Q: What does HSE03 give for a sheet of HfTiS2Se2 (+0.8% biaxial strain in its plane)?
A: The electron affinity χ is 5.30 eV.

Q: What does DFT (r2SCAN) give for MoW3O12 (I4mm) (uniaxial strain ε = -0.8% along [110])?
A: The hole effective mass m_h* harmonically averaged over directions is 1.599 m₀, the strain energy is 0.682 meV/atom and the uniaxial stress σ (positive in tension) is -1.808 GPa.

Measurements on unstrained BaZnOS (Cmcm) find an optical gap of 3.9 eV (give or take 0.3, at an unstated temperature, by diffuse-reflectance spectroscopy).
Task: estimate the r²SCAN+D3(BJ)-ATM result for barium zinc oxysulfide (Cmcm) (uniaxial strain ε = -3% along [100]).
Answer: calculated E_gap 2.70 eV

Task: estimate the DFT (PBEsol) result for Co5NbTa2Ti2 (P4/mmm).
Answer: atomic volume 13.2 A^3/atom

Q: What does PET-OMat-S+D3(BJ) (machine-learned potential) give for MoSeTe (P63mc) ((0001)-plane biaxial strain: +1.6%)?
A: The strain energy is 6.352 meV/atom and the avg. in-plane stress (+ = tension) is 2.840 GPa.

Q: What does SevenNet-0 (machine-learned potential) give for Ba2TeO5 (C2/c)?
A: The atomic volume is 16.7 A^3/atom.

Task: estimate the DFT (PBE) result for LaLuS3 (P3m1).
Answer: ρ 5.559 g/cm3, mean nearest-neighbour (NN) spacing 2.753 angstrom, lattice parameter along the a axis 4.473 angstrom, c-axis length 7.068 angstrom and mean Lu-site bond distance (CN = 4) 2.641 angstrom

Task: estimate the DFT (LDA) result for GeSi2N4 (R3m).
Answer: hole effective mass m_h* harmonically averaged over directions 0.871 m₀

Task: estimate the DFT (PBE) result for MnCo7Fe2 (P3m1) (remark: doubtful).
Answer: ρ 8.794 g/cm3, mean nearest-neighbour (NN) spacing 2.459 angstrom, lattice parameter along the a axis 2.489 angstrom, c-axis length 20.38 angstrom and mean Mn-site bond distance (CN = 12) 2.462 angstrom

Task: estimate the LDA (VWN) result for RuRe (P3m1) ((0001)-plane biaxial strain: +3%).
Answer: calculated E_gap 0.00 eV

Q: What does LAK give for NiCoFe2 (Pmmm) (under uniaxial strain of +1% in the [010] direction, other dimensions fixed)?
A: The net spin moment is 2.01 μ_B/atom.

Q: What does DFT (PBE) give for Al6CuIr (P-6m2) (at 3 GPa)?
A: The density of states N(E) averaged over approximately E_F ± 0.2 eV is 0.328 states/eV per atom.

Task: estimate the DFT (r2SCAN) result for VTiW2O8 (Pmmm) (+3.6% [010]/[001] shear strain).
Answer: density of states N(E) averaged over approximately E_F ± 0.4 eV 0.623 states/eV per atom and strain energy 6.565 meV/atom

In experiments on Zn2MgO3 (alloy, P63mc), the band gap is 3.99 eV (film, optical transmission).
Q: What does PBE+D3 give for Zn2MgO3 (P3m1) ((0001)-plane biaxial strain: -1%)?
A: The calculated E_gap is 1.24 eV.

Task: estimate the DFT (LDA) result for MoReN2O2 (Pc) (remark: doubtful: it includes the strain energy of another functional's geometry).
Answer: formation energy -1.18 eV/atom

Task: estimate the PET-MAD-S 1.6 (machine-learned potential) result for CdSnCs2Cl6 (P4/mmm) (at 8 GPa).
Answer: atomic volume 26.3 A^3/atom

Q: What does PBE+D3(BJ) give for a 2D slab of GaInTe2 (remark: without LO-TO splitting)?
A: The highest optical phonon frequency at Γ is 243 cm⁻¹.

Q: What does DFT (LDA) give for ZrS2 (P42/nmc) (remark: doubtful: it includes the strain energy of another functional's geometry)?
A: The ΔE (vs. P21/c phase) is 171.3 meV/atom.

Q: What does DFT (LDA) give for Bi2Sr4O (I4/mmm)?
A: The VRH shear modulus G is 30.20 GPa, the isotropic Young's modulus in the Voigt–Reuss–Hill (VRH) scheme is 74.97 GPa, the elastic stiffness constant C11 is 100.8 GPa, the elastic stiffness constant C12 is 25.31 GPa and the elastic stiffness constant C13 is 24.40 GPa.

Q: What does DFT (PBE) give for Cs5Cl4I (P4/mmm)?
A: The lowest q = 0 optical phonon frequency ν_opt (minus sign if imaginary) is -30.40 cm⁻¹.

Task: estimate the DFT (PBEsol) result for Ta4BC (P4/nbm).
Answer: atomic volume 13.0 A^3/atom

Task: estimate the PBE+D4 result for Ga2PSb (P-4m2) (+1.5% biaxial strain in the (001) plane).
Answer: strain energy 3.468 meV/atom and avg. in-plane stress (+ = tension) 1.467 GPa

Q: What does GW (G0W0 from LDA) give for CuAu-ordered AlGaAs2 (P-4m2) (+1.5% biaxial strain in the (110) plane)?
A: The calculated direct band gap is 1.055 eV.

Task: estimate the DFT (PBE) result for HgCd2Mg2S5 (P3m1).
Answer: hole effective mass m_h* harmonically averaged over directions 0.380 m₀